Simulation summary

Nb₄C₃O₂ [Cm, no. 8]; r2SCAN with the coupling to phonons; Sommerfeld constant γ from r2SCAN: 9.00 mJ/(mol K²)
LiGaSb4 [F222]; r2SCAN+rVV10; shear modulus μ: 14.4 GPa; Young's modulus E: 36.9 GPa
Zn₃NF₃ [Pm3̄m, no. 221]; r2SCAN; bulk modulus K: 144 GPa
Mn₃Fe (013) [Pmmm, no. 47]; r2SCAN; γ_surf: 1.92 J/m2
PbGeTe₂ [R3m, no. 160]; HSE06 with spin-orbit coupling; offset of the smallest direct gap above the band gap from the HSE06 hybrid functional with spin-orbit interaction: 0.12 eV; HSE06 VBM valley splitting: 0.000 meV; Rashba character of the spin texture around the conduction band minimum in HSE06: 97 %
Mo3O7F2 [Ama2]; r2SCAN, from the optical spectrum; conduction-electron plasma energy: 3.58 eV
SiO₂ [P4₂/n, no. 86]; r2SCAN; highest Γ-point phonon frequency without LO–TO splitting: 1153 cm-1; fraction of the full-spectrum IR intensity in the strongest line between 770 and 1250 cm⁻¹: 25 %; IR intensity of the strongest mode between 770 and 1250 cm⁻¹: 659 km/mol per formula unit; ΣI_IR/V (770–1250 cm⁻¹): 60.81 km/mol per Å³; strongest IR peak position (770–1250 cm⁻¹): 1028 cm-1; vs measured: SiO2 (P42/mnm): highest zone-centre phonon = 966.2 cm⁻¹ (Raman)
In4Se3S2 [C2/m]; r2SCAN+rVV10, from the Fermi surface; ⟨ωp⟩: 3.70 eV
Mn₂NTe [Cmcm, no. 63]; r2SCAN; ΔEf: -0.51 eV per atom
InAlO₃ [Pnma, no. 62]; r2SCAN; V/N: 9.8 Å³/atom
LiMg₂InSb₄ [Pc, no. 7]; HSE06; computed minimum direct band gap: 0.84 eV
BaSnIr2O6 [C2/m]; HSE06; ΔEf: -1.45 eV per atom